Computed values

formula  symmetry  case  theory  remark  ionization potential [eV]  experiment
In3P2As  P3m1  (11-20) surface, 8.3 Å film  DFT-HSE06  -  5.52  -
C  Fd-3m  (111) surface, 8.2 Å film, hydrogen-capped  DFT-r2SCAN  -  3.69  -
wurtzite magnesium oxide  No. 186  (10-10) surface, 11.4 Å film  DFT-HSE06  -  6.54  MgO (Fm-3m): ionisation energy = 6.7 eV (MIES)
Al2In3P3As2  No. 160  (11-20) surface, 4.1 Å film  DFT-PBE  -  5.51  -
BiY3O4Cl4  -  atomically thin sheet  DFT-PBE  doubtful  6.61  -
zirconia  -  thin (010)-oriented layer, about 8 Å thick, with Hf for the outermost Zr  HSE06@PBE  -  5.09  -
gallium selenide  No. 187  atomically thin sheet, 1 layer  DFT-r2SCAN  -  6.13  GaSe (P-6m2): ionisation energy = 5.4 eV (ultraviolet photoemission in ultrahigh vacuum)
cuprite-type silver oxide  -  (1 1 1) surface, 10.9 Å film  PBE+D3(BJ)  -  4.96  -
gamma-triphosphorus pentanitride  -  (1 0 0) surface, 5.2 Å film  DFT-r2SCAN  -  5.83  -
wurtzite AlP  P63mc  (10-10) surface, 10.0 Å film  DFT-r2SCAN  -  5.93  -
orthorhombic barium bromide  No. 62  (0 0 1) surface, 14.8 Å film  DFT-r2SCAN  -  6.60  -
Ge2Sb2Se5  P-3m1  sheet, 1 layer  r2SCAN+rVV10  -  5.31  -
SnSSe  P3m1  sheet, 1 layer  DFT (LDA)  doubtful  6.43  -
cubic indium nitride  -  (1 1 0) surface, 16.1 Å film  DFT-PBE  -  5.13  -
boron nitride  No. 187  atomically thin sheet, 3 layers  optB88-vdW  -  6.04  -
SnSi2CGe2  No. 8  (0 1 0) surface, 3.7 Å film  DFT-PBE  -  4.80  -
Ga5InP3As3  No. 157  (10-10) surface, 6.0 Å film  DFT-PBE  -  5.48  -
AlGa3As4  No. 156  (11-20) surface, 4.0 Å film  HSE06+D3(BJ)  -  6.00  -
MoSeTe  No. 164  atomically thin sheet, 2 layers  DFT (LDA)  -  5.68  -
AgInS2  Pna21  (010) surface, 16.3 Å film  WC  -  5.79  -
BiSbSe3  R3m  sheet, 1 layer  PBE+D3(BJ)  doubtful  5.66  -
orthorhombic perovskite strontium hafnate  No. 62  (0 0 1) surface, 11.5 Å film  DFT-PBEsol  -  5.83  -
SnSiO4  No. 65  (0 1 0) surface, 6.4 Å film  DFT-PBEsol  -  7.57  -
monteponite (cadmium oxide)  -  (0 0 1) surface, 18.8 Å film  DFT-r2SCAN  -  4.98  -
SnSi2Ge3  No. 156  (11-20) surface, 8.1 Å film, hydrogen-capped  DFT (LDA)  -  4.62  -
InAlN2  R-3m  (11-20) surface, 6.2 Å film  HSEsol  -  5.02  -
ScNbP2Br2  Pm  sheet, 2 layers  PBE+D3(BJ)  doubtful  5.69  -
BiSbS3  R3m  sheet, 1 layer  HSE06@PBE  doubtful  6.39  -
tungsten sulfoselenide  -  atomically thin sheet  DFT-r2SCAN  doubtful  5.41  -
β-silicon nitride  -  (0001) surface, 4.4 Å film  DFT-PBE  -  5.78  -
CsI  Fm-3m  (110) surface, 5.4 Å film  PBE+D3(BJ)  -  5.37  CsI (Pm-3m): ionisation energy = 6.45 eV (photoelectric threshold)
KNaH2  -  (110) film, about 10 Å thick ({100} on the underlying cubic axes), with Ag for the outermost K  DFT (LDA)  -  4.32  -